DFT results

Ga3Al2As3P2 in Cm | LDA | V/N 21.2 Å^3/atom
Sr2ZrSnO6 in I4/m, tetragonal | rigid-ion Morse (force field) | V/N 13.7 Å^3/atom
Zn3Hg3S4Se2 in P1, triclinic | Stillinger-Weber (force field) | V/N 23.4 Å^3/atom
Al2TeSe in R3m | PBE+D3(BJ) | V/N 27.3 Å^3/atom
In2AlAs2Sb in Imm2, orthorhombic | r²SCAN | V/N 28.7 Å^3/atom
ZrTiN2 in R-3m, rhombohedral | PET-MAD-S 1.6 (machine-learned potential) | V/N 10.8 Å^3/atom
tetragonal caesium superoxide in I4/mmm, tetragonal | PBEsol | V/N 22.3 Å^3/atom; vs experimental value: volume = 24.55 Å³/atom (diffraction)
Fe2Cu4PtNi in Amm2, orthorhombic | PET-OMat-S (machine-learned potential) | V/N 12.4 Å^3/atom
2H-gallium monoarsenide | r²SCAN | V/N 22.7 Å^3/atom; vs experimental value: GaAs (F-43m): volume = 22.59 Å³/atom (diffraction)
Mg6CdHgF16 in C2/m, monoclinic | PBE (remark: doubtful: the cell isn't fully relaxed) | V/N 12.9 Å^3/atom
AlInGaPSb2 in C222_1, orthorhombic | LDA | V/N 26.8 Å^3/atom
SnGeO4 in P2_1/c, monoclinic | PBE | V/N 11.1 Å^3/atom
Pd5Pt3Ge4Si4 in Pm, monoclinic | PBEsol | V/N 15.3 Å^3/atom
Zn3NiTiSiO8 in R3m, rhombohedral | rigid-ion Morse (force field) | V/N 10.0 Å^3/atom
MnReSb8 in P1, triclinic | MACE-MPA-0 (machine-learned potential) | V/N 26.7 Å^3/atom
Ge7Sn2Si in Imm2, orthorhombic | PBEsol | V/N 24.8 Å^3/atom
Hf2Nb4B4C in C2, monoclinic | PBE | V/N 13.6 Å^3/atom
B2 FeRh in Pm-3m | PBEsol | V/N 13.2 Å^3/atom; vs experimental value: volume = 13.41 Å³/atom (diffraction)
LaNiBN in P4/nmm | PET-OMat-S (machine-learned potential) | V/N 13.1 Å^3/atom; vs experimental value: volume = 13.29 Å³/atom (diffraction)
CoAs in Pnma | PBE | V/N 13.6 Å^3/atom; vs experimental value: volume = 13.52 Å³/atom (diffraction)
Ga4SeS3 in Cm, monoclinic | SevenNet-0+D3(BJ) (machine-learned potential) | V/N 22.4 Å^3/atom
CsCl-type LiHg in Pm-3m, cubic | r²SCAN | V/N 17.9 Å^3/atom; vs experimental value: volume = 17.76 Å³/atom (diffraction)
Fe2P-type Pt2Ge | MACE-MPA-0 (machine-learned potential) | V/N 15.7 Å^3/atom
Cd6ZnHg3Se2Te8 in C2, monoclinic | Stillinger-Weber (force field) | V/N 32.0 Å^3/atom
Sn3Si5 in I-42m, tetragonal | PBEsol | V/N 19.6 Å^3/atom
TeMoO6 in P4cc | PBEsol | V/N 13.1 Å^3/atom
Sn3SiGe3C in P3m1, trigonal | LDA | V/N 23.5 Å^3/atom
Re2B in I4/mcm, tetragonal | PET-OMAD-S (machine-learned potential) | V/N 11.4 Å^3/atom
Mg2LuB6 in Cmmm, orthorhombic | PET-OMAD-S (machine-learned potential) | V/N 10.0 Å^3/atom
chalcopyrite copper indium selenide in I-42d, tetragonal | MACE-MPA-0 (machine-learned potential) | V/N 25.4 Å^3/atom; vs experimental value: volume = 24.30 Å³/atom (293 K, diffraction)
Hf2CN in P4/mmm, tetragonal | r²SCAN | V/N 11.9 Å^3/atom
Hf2TiSiO8 in I-4m2, tetragonal | SevenNet-l3i5+D3(BJ) (machine-learned potential) | V/N 11.5 Å^3/atom